First-principles data

[DFT (LDA)] MgSc2Zr (P4/mmm, No. 123): density of states within about 0.2 eV of the Fermi level = 1.202 states/eV per atom, mean Fermi velocity = 2.134 10⁵ m/s
[HISS+SOC] Cs2AgAuTiS4 (C222, No. 21), at p = 0.5 GPa: calculated smallest direct gap = 3.083 eV
[WC] TaNiSi (F-43m, No. 216), at p = 20 GPa: density of states within about 0.2 eV of the Fermi level = 0.685 states/eV per atom, mean Fermi velocity = 4.063 10⁵ m/s
[DFT-PBEsol] CuAl2AsS2 (I-4m2, No. 119) (remark: doubtful): static permittivity = 10.0
[DFT-PBEsol] CaCuF6 (R-3), -1.6% biaxial strain in the (0001) plane: spin polarisation near the Fermi level = 99.97 %, largest spin moment on one atom = 0.520 μB, energy relative to the unstrained cell = 0.416 meV/atom, mean in-plane stress, positive in tension = -0.449 GPa
[DFT-HSE06] Y3As2Bi (P-3m1, No. 164), biaxially strained by +0.8% in the (0001) plane (remark: without LO-TO splitting): top optical phonon = 207 cm⁻¹
[PET-OMat-S (machine-learned potential)] CoPdCu2N (P4/mmm, No. 123), biaxially strained by -1.5% in the (001) plane: energy relative to the unstrained cell = 4.345 meV/atom, mean in-plane stress, positive in tension = -4.191 GPa
[HSE06+D3] Bi2OS2 (P4/nmm): lattice constant a = 3.927 Å, lattice constant c = 13.97 Å, density = 7.677 g/cm³, mean distance to the nearest neighbour = 2.488 Å, shortest distance from S to its first shell of neighbours = 2.491 Å, longest distance from S to its first shell of neighbours = 2.802 Å [experiment: a = 3.961, c = 13.808 Å (powder XRD)]
[r2SCAN+D3(BJ)] ZnAl2SnO6 (P-3m1, No. 164): energy of formation = -2.35 eV per atom
[mTASK] Sr2PdSe (R-3m, No. 166) (remark: doubtful): hole mass (harmonic mean over directions) = 0.429 m_e
[DFT-PBEsol] V10CuAg (C2/m, No. 12): volume = 13.1 Å³ per atom
[v2-sregTM] V2Fe3Al (P4/mmm, No. 123): density of states within about 0.2 eV of the Fermi level = 0.685 states/eV per atom, spin polarisation near the Fermi level = 64.81 %, largest spin moment on one atom = 1.210 μB
[DFT-PBEsol] Ra2TlTaO6 (Fm-3m, No. 225): mean electron mass = 0.34 electron masses
[DFT-PBEsol] trigonal lithium niobate, biaxially strained by -0.5% in the (11-20) plane (remark: without LO-TO splitting): top optical phonon = 879 cm⁻¹ [experiment: unstrained LiNbO3 (R-3): highest zone-centre phonon = 738 cm⁻¹ (powder, Raman scattering)]
[MACE-MPA-0 (machine-learned potential)] La2Ru2Zn (Immm, No. 71) (remark: doubtful: the cell is unstable against strain in DFT): shear modulus (Hill average) = 8.95 GPa, Young's modulus (Hill average) = 25.98 GPa, Poisson's ratio (Hill average) = 0.451, longitudinal speed of sound in a polycrystal = 3.463 km/s, transverse speed of sound in a polycrystal = 1.040 km/s, elastic Debye temperature = 126.2 K
[BEEF-vdW] Ti3Rh5 (P4/mmm, No. 123): energy of formation = -0.64 eV per atom
[EAM (force field)] CoPt3Ni4 (P4/mmm): lowest optical phonon at the zone centre (negative if imaginary) = 52.09 cm⁻¹
[r2SCAN+SOC] ordered BeZnTe0.5Se1.5 (Pm, No. 6), biaxially strained by +2% in the (100) plane: energy relative to the unstrained cell = 7.483 meV/atom, mean in-plane stress, positive in tension = 2.731 GPa
[rVV10] ordered GaGeTe0.75S0.25 (Pm, No. 6): volume = 27.8 Å³ per atom
[DFT-PBEsol] Ba2LaBiO6 (C2/m, No. 12), -4.5% axial strain along [010] at fixed cross-section: calculated band gap = 2.14 eV [experiment: unstrained Ba2LaBiO6 (C2/m): band gap = 1.6 eV (optical absorption)]
[DFT-PBEsol] In4AlN4Sb (R3m, No. 160): lowest optical phonon at the zone centre (negative if imaginary) = 17.35 cm⁻¹
[DFT-HSE06] Zr8AgAuGa2 (P422, No. 89): energy of formation = -0.31 eV per atom
[DFT-PBEsol] Cu2HgSiSe4 (I-42m, No. 121): volume = 22.0 Å³ per atom
[PET-OMat-S (machine-learned potential)] ordered Si0.4375Ge0.5625 (P3m1, No. 156) (remark: without LO-TO splitting): top optical phonon = 466 cm⁻¹